First-principles data

MnCo3 [#194] (biaxial ε∥ = -1%, (0001) plane) was studied in r2SCAN (remark: doubtful), where its volume equals 11 Å³ per atom.

Within r2SCAN+D3(BJ)-ATM, CCl3F3Si [C2/m] is found to have a volume of 21 Å³ per atom. Measurements on it find a volume of 21.24 Å³/atom (diffraction).